Co3Al4 in C2/m; PBE; average volume per atom 14.2 Å³ per atom
Sc4C2Ge in R3m; r2SCAN+rVV10; electronic density of states near the Fermi level (within about 0.2 eV) 0.422 states/eV per atom
silicon pyrophosphate in P63/m, -1.5% (0001) biaxial strain; PBEsol (remark: without LO-TO splitting); highest phonon wavenumber at q = 0 (without LO–TO splitting) 1263 cm^-1; vs measured: unstrained SiP2O7 (cubic, Pa-3): highest zone-centre phonon = 1234 cm⁻¹ (polycrystal, Ag mode, Raman spectroscopy)
AgAuAl in R3m, lattice parameters set to AgCuAl values; r2SCAN; electronic density of states near the Fermi level (within about 0.2 eV) 0.249 states/eV per atom; Fermi velocity averaged over the Fermi surface 10.19 10⁵ m/s
NaCl-type tin antimonide; AM05; E_form -0.01 eV/atom
Li2CuN in P3m1, +4.5% uniaxial strain along [11-20]; PBEsol; length of lattice vector a 3.633 Å; lattice parameter c 7.485 Å; mass density 3.458 g/cm^3; average distance from each atom to its closest neighbor 1.960 Å; minimum first-shell distance around Li 1.886 Å; longest Li bond length in the first coordination shell 2.521 Å
GeSi2O6 in C2, +2% (001) biaxial strain; PET-OMat-S (machine-learned potential); average volume per atom 14.1 Å³ per atom
ordered Ge0.4Si0.6 in R3m; PBE; E_form 0.02 eV/atom
rocksalt cadmium sulfide in Fm-3m; PBE; mass density 5.767 g/cm^3; average distance from each atom to its closest neighbor 2.750 Å; length of lattice vector a 5.500 Å; ⟨dNN⟩ (Cd site, 6-fold coordination) 2.750 Å; vs measured: a = 5.464 Å (powder); CdS (phase not stated): density = 4.82 g/cm³ (single crystal, hexagonal, class 6mm)
Mg2Al5 in I4/mmm, uniaxial [110] strain of +1.2%; PET-OMAD-S (machine-learned potential); average volume per atom 17.7 Å³ per atom
TaRuIrCo in Pmmm; PET-OMat-S (machine-learned potential); average volume per atom 14.0 Å³ per atom
ordered WS1.75Se0.25 in P3m1, -1% (0001) biaxial strain; PBE+D3(BJ); calculated min. direct gap 1.548 eV
CoCuAl2 in P4/mmm; SevenNet-0 (machine-learned potential) (remark: doubtful: it relaxed to a cell whose proportions differ from the given one's by over 8%); average volume per atom 12.5 Å³ per atom
PbSc2ZrO6 in R32; r2SCAN; electron effective mass 0.76 m_e
Cs2CdPbF6 in Fm-3m; HSE06; calculated min. direct gap 5.930 eV
ordered Sn0.125Si0.875 in P-43m, +1% (001) biaxial strain; r2SCAN; strain energy 2.155 meV atom⁻¹; average in-plane stress (σxx + σyy)/2 (tensile > 0) 1.575 GPa
LiMn3Ni4O12 in Im-3; PBE+U; length of lattice vector a 7.333 Å
PbSb in I-4m2; PBE; mass density 8.623 g/cm^3; average distance from each atom to its closest neighbor 3.223 Å; length of lattice vector a 6.236 Å; lattice parameter c 3.258 Å; ⟨dNN⟩ (Sb site, 6-fold coordination) 3.234 Å
AgCdC12 in P6/mmm; PBE; E_form 0.22 eV/atom
TaW3 in Cmmm; PET-OMAD-S (machine-learned potential); average volume per atom 16.1 Å³ per atom
InScAsI in P-6m2; MS2; electronic density of states near the Fermi level (within about 0.2 eV) 0.405 states/eV per atom
ZrN in Fm-3m, on the lattice of NbN; PBEsol; electronic density of states near the Fermi level (within about 0.2 eV) 0.295 states/eV per atom; Fermi velocity averaged over the Fermi surface 11.14 10⁵ m/s
B1 indium nitride, uniaxial [001] strain of -0.8%; GFN1-xTB (tight binding) (remark: without LO-TO splitting); highest phonon wavenumber at q = 0 (without LO–TO splitting) 275 cm^-1; vs measured: InN (F-43m): highest zone-centre phonon = 457 cm⁻¹ (film, Raman scattering)
SiO2 in P6422, +4.5% uniaxial strain along [1-100]; r2SCAN; length of lattice vector a 5.228 Å; lattice parameter c 5.408 Å; mass density 2.398 g/cm^3; average distance from each atom to its closest neighbor 1.614 Å; minimum first-shell distance around O 1.608 Å; longest O bond length in the first coordination shell 1.619 Å; vs measured: unstrained SiO2 (high-quartz, P6222): a = 5.038, c = 5.46 Å; unstrained SiO2 (high-temperature quartz, P6222): density = 2.52 g/cm³ (high-temperature form)